[DD-r2SCANH] ZnCN2 [C2/m]: calculated band-gap energy = 4.26 eV [measured: ZnCN2 (I-42d): band gap = 4.32 eV (indirect gap)]
[DD-r2SCANH] zinc-blende CdS [F-43m], +1.5% uniaxial strain along [111]: calculated band-gap energy = 2.38 eV [measured: unstrained CdS (cubic, F-43m): band gap = 2.48 eV]
[DFT-r2SCAN] PbLu2I2 [R-3m, No. 166], -2.25% biaxial strain in the (0001) plane (remark: doubtful: the gap is so narrow that the bands may be crossed or inverted): calculated band-gap energy = 0.04 eV
[DD-RSH-CAM] Na6Fr2Te3Se [Fmm2, No. 42]: calculated band-gap energy = 2.90 eV
[DFT (LDA)] CuKTe [P6_3/mmc, No. 194]: calculated band-gap energy = 0.74 eV
[DFT-HSE06] Mn2MgO3 [C2/m, No. 12]: calculated band-gap energy = 3.40 eV
[DFT-HSE06] GaInAg2TeSe3 [P1, No. 1]: calculated band-gap energy = 1.13 eV
[DFT-r2SCAN] KHCl2 [I4/mcm]: calculated band-gap energy = 6.29 eV
[v2-sregTM] WCs2OCl5 [I4mm, No. 107]: calculated band-gap energy = 0.00 eV
[DFT-HSE06] MnCaSe2O8 [C2/m, No. 12]: calculated band-gap energy = 4.07 eV
[TASK] Ge2Si [P-3m1, No. 164], -0.75% biaxial strain in the (0001) plane: calculated band-gap energy = 0.92 eV
[DFT-HSE06] Cs2MgH4 [I4/mmm], +1.6% uniaxial strain along [100], other dimensions held: calculated band-gap energy = 3.92 eV
[DFT-HSE06] Cd2PbRb2Te4 [C2/m, No. 12]: calculated band-gap energy = 1.85 eV
[r2SCANh] Zn2Be3SeTe4 [R3m, No. 160], -1.5% uniaxial strain along [11-20]: calculated band-gap energy = 2.20 eV
[DFT-PBEsol] VCaSb2 [R3m, No. 160] (remark: doubtful: it relaxed to a cell whose proportions differ from the given one's by over 8%): calculated band-gap energy = 0.00 eV
[r2SCAN+D3(BJ)] α-zinc diphosphide, +3% biaxial strain in the (001) plane, other dimensions held: calculated band-gap energy = 1.62 eV [measured: unstrained ZnP2 (P43212): band gap = 2.1 eV (single crystal, indirect gap)]
[DFT-r2SCAN] BeGeSb2 [I-42d, No. 122]: calculated band-gap energy = 0.22 eV
[HSE12s+SOC] Mo3Pd [Pm-3n]: calculated band-gap energy = 0.00 eV
[DFT-HSE06] rock-salt CaO [Fm-3m], +1% biaxial strain in the (110) plane: calculated band-gap energy = 5.22 eV [measured: unstrained CaO (Fm-3m): band gap = 7.0 eV]
[DFT-HSE06] Sn2AcKSe4 [I4/mmm, No. 139]: calculated band-gap energy = 0.60 eV
[LDA+SOC] PdNa2H4 [I4/mmm, No. 139]: calculated band-gap energy = 2.03 eV
[evGW0@r2SCAN] cesium dichlorobromide [R-3m, No. 166]: calculated band-gap energy = 5.63 eV
[PBEsol0] KMgPCl6 [P312], +3.6% biaxial strain in the (10-10) plane, other dimensions held: calculated band-gap energy = 4.85 eV
[HSE06+D3] TiSe2Br2 [C2/m, No. 12]: calculated band-gap energy = 1.79 eV
[sX-LDA] Cu2SrO2 [I4_1/amd, No. 141]: calculated band-gap energy = 3.40 eV [measured: band gap = 3.34 eV (polycrystal, spectroscopic ellipsometry)]
[DFT-PBEsol] Co2BaSb2 [I4/mmm, No. 139], on the lattice of BaRh2Sb2: calculated band-gap energy = 0.00 eV
[HSE12s] TaSn2S3Te3 [P3m1, No. 156]: calculated band-gap energy = 0.00 eV
[DFT (LDA)] scandium vanadate [P2/c, No. 13]: calculated band-gap energy = 1.86 eV [measured: ScVO4 (I41/amd): optical gap = 3.49 eV (77 K, lowest band of the luminescence excitation spectrum)]
[CAM-B3LYP+SOC] Ag2KPO4 [I-42m, No. 121]: calculated band-gap energy = 5.78 eV
[HISS] AlRh2W [I4/mmm, No. 139], on the lattice of TaRh2Al: calculated band-gap energy = 0.00 eV
[DFT-HSE06] CoMo4P [I422, No. 97], on the lattice of Ta4CoP: calculated band-gap energy = 0.00 eV
[DFT-HSE06] YIn4N5 [I-4m2]: calculated band-gap energy = 0.93 eV